DFT results

| Formula | Space group | Case | lab value | Theory | Remark | Result |
|---|---|---|---|---|---|---|
| ordered TiTa0.5Nb0.5C2 | I4/mmm, tetragonal | neutral v(C) center (next to 1 Nb, 1 Ta and 4 Ti), 32-atom supercell | - | PBEsol | - | average DOS within approximately ±0.4 eV of the Fermi level 0.308 states/eV per atom |
| BaCaAg2TeSF2 | Imm2 | - | - | HSE06 | - | calculated E_gap 2.15 eV |
| LaH2I | P-3m1, trigonal | Y(La) center, dopant: Y, 5.56% | - | HSE06+D3 | - | unit-cell parameter a 4.072 Å; lattice parameter c 11.47 Å; doped-site bond distance d_avg, averaged over the 7 nearest neighbours 2.360 Å; atomic volume change ΔΩ/Ω0 -1.065 % |
| Sr3SeTe2 | P-3m1, trigonal | - | - | HSE06 | - | V/N 35.2 Å³ per atom |
| SrZnOTe | P63mc | (11-20) surface, 4.2 Å film | - | r2SCAN+D4 | - | E_vac − E_VBM 5.07 eV |
| Au2Sn2Sb | Cmc2_1, orthorhombic | Si(Sn) center (next to 3 Au and 1 Sb), substitution level 1/12 | - | PBEsol | - | substitutional energy 0.36 eV |
| HfPt4Se10 | P-3m1 | neutral H interstitial, 45-atom cell | - | rVV10 | - | average DOS within approximately ±0.4 eV of the Fermi level 0.248 states/eV per atom |
| (11-20) RbNaHgF6 surface | P312, trigonal | 8.8 Å thick film | - | HSE06 | - | E_vac − E_VBM 8.20 eV |
| ordered Ba0.75Ca0.25 | C2/m, monoclinic | - | - | HSE06 | - | average DOS within approximately ±0.4 eV of the Fermi level 1.377 states/eV per atom |
| SnAu | Pm-3m | (110) surface, 9.9 Å film | - | LDA | doubtful: it includes the strain energy of another functional's geometry | surface energy per unit area 0.59 J/m2 |
| La2Au4ZnGa3 | C222, orthorhombic | - | - | HSE06 | - | average DOS within approximately ±0.4 eV of the Fermi level 0.454 states/eV per atom |
| BaInVF6 | P3m1, trigonal | neutral native vanadium interstitial, 27-atom supercell | - | B3LYP | - | calculated widest gap in the density of states around EF 1.548 eV; calculated HOMO-LUMO energy gap ΔEHL 0.415 eV; total magnetization of the cell 11 μB; highest spin magnetic moment among all atomic sites 2.320 μB |
| Chevrel-phase SrMo6Se8 | - | W(Mo) center, substitution level 1/12 | - | HSE06 | doubtful: it includes the strain energy of another functional's geometry | substitutional energy 0.41 eV |
| Rb2NaAlH6 | Fm-3m | Ge substituting for Al, 1 in 4 | - | r²SCAN | - | unit-cell parameter a 8.338 Å; doped-site bond distance d_avg, averaged over the 6 nearest neighbours 1.776 Å; atomic volume change ΔΩ/Ω0 2.350 % |
| Rh5PdSe8 | F222, orthorhombic | Te(Se) center (next to 1 Pd and 3 Rh), substitution level 1/16 | - | SevenNet-0 (machine-learned potential) | - | substitutional energy 0.10 eV |
| (11-20) MnPtAl surface | P6_3/mmc, hexagonal | 4.3 Å thick film | - | PBEsol+DMFT | - | calculated E_gap 0.00 eV |
| (010) Mo2Si3C5 surface | Imm2, orthorhombic | 22.9 Å thick film | - | MS1 | doubtful: it includes the strain energy of another functional's geometry | surface energy per unit area 1.64 J/m2 |
| (100) Pd3Au surface | I4/mmm, tetragonal | 5.9 Å thick film | - | EAM (force field) | - | surface energy per unit area 1.46 J/m2 |
| Hf3AuCu2Zn3 | P-62m | (10-10) surface, 12.0 Å film | - | PBEsol | - | surface energy per unit area 2.39 J/m2 |
| LaHfNbN3 | P21/m | (100) surface, 16.7 Å film | - | HSE03 | doubtful: it includes the strain energy of another functional's geometry | surface energy per unit area 2.21 J/m2 |
| TiIr3 | P6_3/mmc, hexagonal | vanadium at the Ti position, substitution level 1/6 | - | HSE06 | - | substitutional energy 0.80 eV |
| Fe16CoPt11Ni4 | Cm, monoclinic | - | - | r²SCAN | - | average DOS within approximately ±0.4 eV of the Fermi level 0.636 states/eV per atom; near-EF spin polarization -57.36 %; highest spin magnetic moment among all atomic sites 3.270 μB |
| AgNi2GaF8 | Cmmm, orthorhombic | neutral Ga(Ni) center, 24-atom supercell | - | LDA | - | total magnetization of the cell 5 μB; highest spin magnetic moment among all atomic sites 1.537 μB |
| WSnS4 | Pmmn | - | - | rVV10 | - | V/N 21.9 Å³ per atom |
| (11-20) InAuSb2 surface | P3m1, trigonal | 8.6 Å thick film | - | PBEsol | doubtful | workfunction 4.35 eV |
| Co2Pt3 | Fmmm, orthorhombic | - | - | PBEsol+DMFT | - | largest paramagnetic-state d-shell local moment at long times 1.434 μB; max. instantaneous d moment 1.855 μB; quasiparticle mass enhancement factor m*/mb 2.944 |
| ordered Cd0.25Hg0.5Zn0.25S | I-42m, tetragonal | P(S) center, substitution level 1/16 | - | r²SCAN | - | unit-cell parameter a 5.747 Å; lattice parameter c 11.64 Å; doped-site bond distance d_avg, averaged over the 4 nearest neighbours 2.432 Å; atomic volume change ΔΩ/Ω0 -0.131 % |
| CoNi2Sn4 | R-3m, rhombohedral | Mn(Ni) center, substitution level 1/8 | - | PBEsol | - | unit-cell parameter a 4.062 Å; lattice parameter c 26.48 Å; doped-site bond distance d_avg, averaged over the 8 nearest neighbours 2.657 Å; atomic volume change ΔΩ/Ω0 0.774 % |
| Ta4V2C3 | P3m1, trigonal | Nb(Ta) center (site 3 of 4), substitution level 1/16 | - | r2SCAN+rVV10 | doubtful: it includes the strain energy of another functional's geometry | substitutional energy 0.18 eV |
| zinc metagermanate | Pnma, orthorhombic | P(Zn) center, dopant: P, 25% | - | PBEsol | doubtful: the moment doesn't fit the electron count, so bands are partly filled on this k-mesh | calculated widest gap in the density of states around EF 0.906 eV; calculated HOMO-LUMO energy gap ΔEHL 0.000 eV |
| α-lead(IV) oxide | - | Fe(Pb) center, dopant: Fe, 25% | - | PBEsol | doubtful: the moment doesn't fit the electron count, so bands are partly filled on this k-mesh | total magnetization of the cell 2.14 μB; highest spin magnetic moment among all atomic sites 1.679 μB |
| hexagonal β-CuCNS | - | - | band gap 3.6 eV | HSE06 | - | calculated widest gap in the density of states around EF 3.250 eV; calculated HOMO-LUMO energy gap ΔEHL 3.250 eV |